DFT results

When a (110) slab of tetragonal Ir4 Ni1 Rh5 (P4/mmm) (3.8 Å film) is calculated with HSE06 hybrid DFT, the calculated E_g is 0.00 eV.
We ran HSE06 hybrid DFT on a (101) slab of tetragonal Ru4 V5 W1 (P4/mmm) (11.7 Å film) and found that its calculated E_g is 0.00 eV.
In experiments on bulk LaTaN2O (perovskite), the optical gap is 2.0 eV (powder, 298 K, diffuse reflectance onset). When the (010) surface of LaTaN2O (P21/m) (5.8 Å film) is calculated with HSE06 hybrid DFT, the calculated E_g is 3.19 eV.
When a (010) slab of monoclinic Se3 V2 (Cm) (15.5 Å film) is calculated with DFT (PBEsol), the calculated E_g is 0.00 eV.
We ran HSE06 hybrid DFT on Ba2H2Br3Cl (Pm) and found that its calculated E_g is 5.79 eV.
We ran HSE06 hybrid DFT on a (100) slab of tetragonal Ir1 Pd3 Pt4 (I4/mmm) (5.8 Å film) and found that its calculated E_g is 0.00 eV.
We ran HSE06 hybrid DFT on the (101) surface of Ti4MoN4 (I4/m) (10.7 Å film) and found that its calculated E_g is 0.00 eV.
When a (110) slab of tetragonal Mg1 Pt2 Y1 (P4/mmm) (4.9 Å film) is calculated with HSE12+SOC, the calculated E_g is 0.00 eV.
When trigonal Ba1 Cu1 La2 (P-3m1) is calculated with HSE06 hybrid DFT, the calculated E_g is 0.00 eV.
We ran DFT (PBEsol) on a (11-20) slab of trigonal Au2 Zn3 (P-3m1) (8.6 Å film) and found that its calculated E_g is 0.00 eV.
When orthorhombic F5 Rb2 Sb1 (Cmcm) is calculated with HISS+SOC, the calculated E_g is 6.66 eV.
Measurements on O3 Pb1 Sn1 (Fd-3m) find a band gap of 2.8 eV (powder, UV-vis diffuse reflectance). We ran HSE06 hybrid DFT on rhombohedral O3 Pb1 Sn1 (R-3) (remark: doubtful: it relaxed to a cell whose proportions differ from the given one's by over 8%) and found that its calculated E_g is 4.42 eV.
When a (010) slab of monoclinic Au1 Cl2 K1 (C2/m) (14.8 Å film) is calculated with HSE06 hybrid DFT, the calculated E_g is 4.84 eV.
When orthorhombic Cu2 S4 Sn1 Zn1 (Pmc2_1) is calculated with HSE06 hybrid DFT, the calculated E_g is 0.82 eV.
We ran SOGGA on monoclinic Hf1 S2 Se2 Sn1 (P2/m) and found that its calculated E_g is 0.00 eV.
We ran DFT (PBEsol) on a (110) slab of monoclinic Ba1 Nb2 O8 Sn1 (C2/m) (10.0 Å film) and found that its calculated E_g is 3.70 eV.